Within DFT-PBEsol, Cd₃SeSnTe₃ (R3m) is found to have a mean density of states in a window of roughly ±0.2 eV centred on E_F of 0.035 states/eV per atom.
Experimentally, unstrained Ca3SiO (Pnma) has a volume of 20.98 Å³/atom (diffraction). Ca3SiO (Imma) (-2.4% uniaxial strain along [010]) was studied in PET-MAD-S 1.6 (machine-learned potential), where its V/N equals 20.4 Å3/atom.